Compound & Symmetry & Method & Result & lab value \\
\hline
Ba2CrCd2Sb2O2 & I4/mmm & r2SCAN & largest atomic moment 3.16 μB; magnetisation 0.00 T; lead of parallel spins over the best other order -53.9 meV per magnetic atom & - \\
SrGa4 & I4/mmm & r²SCAN+rVV10 & volume 20.6 Å³ per atom & volume 21.22 Å³/atom (120 K, diffraction) \\
Sr3CaBi2 & Immm & r2SCAN & energy of formation -0.96 eV per atom & - \\
BaSiN2 & C2/c & r²SCAN+rVV10 & bulk modulus 83 GPa & - \\
Mg2MnO3 & P-3m1 & r²SCAN+U & net moment 0.00 μB per atom & - \\
LiZn2AlS4 & I-42m & the Wannier-Mott model (on r²SCAN's masses and permittivity) & computed binding energy of the exciton that the optical gap counts 0.11 eV & - \\
CrVO3(PO4) & P1 & r²SCAN+U & density 3.48 g/cm³; energy above competing phases 69 meV/atom & - \\
LiGdSn2 & Cmcm & r2SCAN & volume 23.6 Å³ per atom & - \\